Simulation summary

BaZn2P2 (I4/mmm) | LAK | volume per atom: 22.1 Å³ per atom; vs experimental value: volume = 21.37 Å³/atom (diffraction)
Cs₂LiCeBr₆ elpasolite | r2SCAN+rVV10 | volume per atom: 34.6 Å³ per atom
B1 BeO | PBE | volume per atom: 6.1 Å³ per atom; vs experimental value: BeO (P63mc): volume = 6.90 Å³/atom (diffraction)
Ruddlesden–Popper Sr₃Co₂O₅Cl₂ | r2SCAN+U+rVV10 | volume per atom: 14.9 Å³ per atom; vs experimental value: volume = 15.33 Å³/atom (diffraction)
Mn₃Cr₂Si₃O₁₂ garnet | r2SCAN+U | volume per atom: 10.2 Å³ per atom; vs experimental value: volume = 10.22 Å³/atom (diffraction)
MgCu2-type SrAl2 (Fd-3m) | PBE | volume per atom: 23.7 Å³ per atom
rhombohedral YFe(BO₃)₂ (R32, rhombohedral) | r2SCAN+U | volume per atom: 10.4 Å³ per atom
tetragonal PbFeO₂F (P4mm, tetragonal) | r2SCAN+U | volume per atom: 14.1 Å³ per atom
tetragonal Rb₂CaH₄ (I4/mmm, tetragonal) | PBE | volume per atom: 21.6 Å³ per atom; vs experimental value: volume = 21.57 Å³/atom (diffraction)
cubic KNa₂Bi (Fm3̄m, cubic) | r²SCAN | volume per atom: 30.4 Å³ per atom
orthorhombic Cs₂Cu₂ZrSe₄ (C222, orthorhombic) | r2SCAN+rVV10 | volume per atom: 28.0 Å³ per atom
orthorhombic MoMn₂FeB (Cmcm, orthorhombic) | r²SCAN | volume per atom: 12.1 Å³ per atom